Within HSE06, Pb4Zr3TeO13 [R3m] is found to have a computed band gap of 2.6 eV. Within DD-RSH-CAM with spin-orbit coupling, tetragonal Ag$_2$GaBSe$_4$ [I-4] is found to have a computed band gap of 2.3 eV. K2NaGaAs2 [Ibam] was studied in an optimally tuned hybrid with spin-orbit coupling, where its computed band gap equals 1.9 eV. Within HSEsol, MgCdS2 [I-42d] is found to have a computed band gap of 3.2 eV. Within r²SCAN, filled skutterudite NdFe₄Sb₁₂ (remark: 4f levels left out) is found to have a computed band gap of 0.0 eV. Within r²SCAN, hexagonal ScCuIn [P6$_3$/mmc] is found to have a computed band gap of 0.0 eV. La3SbN2 [Pmmn] was studied in r2SCANh, where its computed band gap equals 0.5 eV. Within r2SCAN+rVV10, SrMgIn2 [P21/m] (no spin) is found to have a computed band gap of 0.0 eV. monoclinic ScOF [P21/c] was studied in r²SCAN, where its computed band gap equals 5.0 eV. Within r2SCAN0, Mg(BrO3)2·H2O [P21/c] is found to have a computed band gap of 7.2 eV. cubic Cs$_3$SbS$_3$ [P2$_1$3] was studied in HSE06, where its computed band gap equals 3.5 eV. Experiment gives SiO2 (amorphous, fused silica) a band gap of 9.0 eV (298 K). Within r²SCAN, moganite (SiO$_2$) [C2/c] is found to have a computed band gap of 6.6 eV. Experiment gives Ca2CdP2 (Cmc21) an optical gap of 1.98 eV (at an unstated temperature, by optical measurements). orthorhombic Ca$_2$CdP$_2$ [Cmc2$_1$] was studied in TASK, where its computed band gap equals 2.2 eV. In the lab, YCu3Se3 (trigonal, P-3) shows a band gap of 0.88 eV (thermal gap from conductivity). rhombohedral YCu$_3$Se$_3$ [R-3] was studied in HSE06, where its computed band gap equals 2.0 eV. Measurements on Nb2O5 (U3O8 type) find a band gap of 3.3 eV. N-Nb$_2$O$_5$ was studied in r2SCANh, where its computed band gap equals 3.0 eV. Experimentally, CaZnOS (P63mc) has a band gap of 3.7 eV (hexagonal). Within HSE06, CaZnOS [P63mc] is found to have a computed band gap of 4.0 eV.